Simulation summary

Calculations on PtSnHfSe6 in Cm with MACE-MPA-0+D3(BJ) (machine-learned potential) (remark: without LO-TO splitting) yield a maximum zone-center phonon frequency (no LO-TO splitting) of 209 cm⁻¹.

With LDA, we obtain for PbGe4SSe4 in R3m (remark: doubtful: it includes the strain energy of another functional's geometry) a heat of formation of -0.32 eV per atom.

With PET-MAD-S 1.6 (machine-learned potential), we obtain for TiSi3C4 in P-4m2 a bulk modulus B of 200 GPa.

Calculations on Sn7Si in R3m with PET-OMat-S (machine-learned potential) (remark: without LO-TO splitting) yield a maximum zone-center phonon frequency (no LO-TO splitting) of 301 cm⁻¹.

Calculations on PbCa2Br6 in C2/m with HSE06+D3(BJ) yield a computed band gap of 4.24 eV.

Calculations on CuPd2Y3 in P4/mmm with HSE06 yield a heat of formation of -0.77 eV per atom.

Calculations on AlMgCu6 in Fm-3m (at the lattice parameters of Pt6MgAl) with PBEsol yield an electronic DOS in a window of about ±0.2 eV centered on the Fermi energy of 0.339 states/eV per atom.

Calculations on In2AgAsS2 in I-4m2 (under an applied pressure of 1 GPa) with r2SCAN+D4 yield a computed minimum direct band gap of 0.281 eV.

Calculations on MoNi2Si2 in P4/mbm with LAK yield an electronic DOS in a window of about ±0.2 eV centered on the Fermi energy of 0.132 states/eV per atom.

Calculations on Ba2RuAlO6 in Fm-3m (+3% shear strain between [110] and [001]) with rev-vdW-DF2 (remark: not the ground state) yield an electronic DOS in a window of about ±0.2 eV centered on the Fermi energy of 0.247 states/eV per atom, a spin polarisation in the vicinity of the Fermi level of 45.25 % and a largest local magnetic moment (spin contribution) of 1.709 μ_B.

With HISS, we obtain for FePd2Cu in P4/mmm (-0.75% uniaxial strain along [001]) (remark: doubtful: it relaxed to a cell whose proportions differ from the given one's by over 8%) a computed band gap of 0.00 eV.

Calculations on ZnRh2Ti in Fm-3m with LDA yield a computed band gap of 0.00 eV.

With PET-OMat-S (machine-learned potential), we obtain for In5As4Sb in I-4 a modulus of rigidity (Hill average) of 23.59 GPa, a Hill-averaged Young's modulus of 60.39 GPa, a C11 of 72.18 GPa, a C12 of 29.62 GPa, a C13 of 35.45 GPa and a C33 of 65.77 GPa.

In the lab, unstrained Al2O3 (alumina) shows a thermal conductivity of 36 W/(m K) (ceramic, 300 K). With PBEsol, we obtain for theta-Al2O3 in C2/m (+0.8% uniaxial strain along [100]) a lowest zone-center optical phonon frequency (negative if imaginary) of 186.0 cm⁻¹, a lattice thermal conductivity (κxx + κyy + κzz)/3 at 300 K of 35.30 W m-1 K-1 and a mean κ_lat of the monoisotopic crystal at T = 300 K of 35.35 W m-1 K-1.

Measurements on HfAu2In (Fm-3m) find a volume of 17.28 Å³/atom (diffraction). With SCAN, we obtain for HfAu2In in Fm-3m an atomic volume of 18.7 Å³/atom.

Calculations on Pb7S3Se4 in R3m with r2SCAN yield an atomic volume of 28.2 Å³/atom.

With PBEsol, we obtain for Ga3Co2Mn in P4/mmm a heat of formation of -0.26 eV per atom.

Calculations on Ti3WCN in Amm2 with optB88-vdW yield a heat of formation of -0.88 eV per atom.

With r2SCAN, we obtain for Sc4TiVNi6 in C2/m (at 15 GPa) a longest Ti bond length in the first coordination shell of 2.531 Å and a change in cell volume of -9.465 %.

With HSE06, we obtain for InZnRbBr6 in P312 an atomic volume of 35.7 Å³/atom.

In the lab, unstrained TaS2 (2H, P63/mmc) shows a highest zone-centre phonon of 404 cm⁻¹ (single crystal, 300 K, Raman spectroscopy). With HSE06+D3(BJ), we obtain for 2H-tantalum(IV) sulfide ((0001)-plane biaxial strain: +3%) (remark: without LO-TO splitting) a maximum zone-center phonon frequency (no LO-TO splitting) of 415 cm⁻¹.

With GLLB-SC, we obtain for Au2BaP4 in Fddd ((010)-plane biaxial strain: +2%) a computed band gap of 0.67 eV.

With SG4, we obtain for Cu3Au-type SnPd3 ((111)-plane biaxial strain: +0.75%) a lowest zone-center optical phonon frequency (negative if imaginary) of 113.6 cm⁻¹.

With HSE06, we obtain for rubidium dibromoiodide (RbIBr2) in R-3m (at the lattice parameters of KIBr2) a computed band gap of 2.92 eV.